{"compound": "sodium aurate (NaAuO2)", "space_group": "#12", "system": "temperature: 300", "method": "Boltzmann equation in the hybrid HSE06", "direction-averaged lattice thermal conductivity κ_lat at 300 K from the HSE06 phonon BTE [W/mK]": 15.46, "phonon thermal conductivity κph at 300 K in the direction of poorest heat conduction, calculated with HSE06 [W/mK]": 2.88, "lattice thermal conductivity anisotropy κ_max/κ_min at 300 K (HSE06)": 13.6, "mean relative phonon linewidth at 300 K (HSE06) [%]": 2.8, "wave-like tunneling fraction of κL at 300 K from the Boltzmann transport equation with HSE06 [%]": 1.00}
{"compound": "lithium metavanadate (LiVO3)", "space_group": "#9", "method": "r²SCAN, of the electrons alone, at long wavelengths", "linear birefringence": 0.135, "n": 1.682}
{"compound": "RbBaP", "space_group": "#129", "method": "r²SCAN+rVV10", "formation energy [eV atom⁻¹]": -0.8}
{"compound": "Cu3ZnO4", "space_group": "P-43n", "method": "r²SCAN+U", "formation energy [eV atom⁻¹]": -1.0}
{"compound": "zircon-type yttrium arsenate", "method": "PBEsol, Reuss's bound at 300 K", "Reuss-averaged bulk modulus at 300 K (PBEsol) [GPa]": 127.3, "measured": "bulk modulus = 142 GPa (zircon, powder, 300 K, high-pressure XRD)"}
{"compound": "V2Au3N", "space_group": "#164", "method": "PBEsol", "line resistivity at 8 nm linewidth and 300 K (square cross-section) [μΩ cm]": 22.2}
{"compound": "hafnium trifluoride (HfF3)", "space_group": "#221", "method": "r²SCAN+rVV10", "formation energy [eV atom⁻¹]": -3.4}
{"compound": "MgAgAs", "space_group": "F-43m", "system": "(111) surface", "method": "PBEsol", "surface energy γ [J/m²]": 0.6}
{"compound": "SrCu2S2 (0001) surface", "space_group": "#164", "method": "r2SCAN", "surface energy γ [J/m²]": 0.4}
{"compound": "NaPt2S3", "space_group": "R-3m", "method": "optB86b-vdW", "magnetic moment per atom [μ_B/atom]": 0.0}
{"compound": "La3CI6", "space_group": "#2", "method": "HSE06", "calculated energy band gap [eV]": 1.0}
{"compound": "CuTaSe2", "space_group": "#186", "method": "r2SCAN", "shear modulus [GPa]": 51, "modulus of elasticity [GPa]": 132}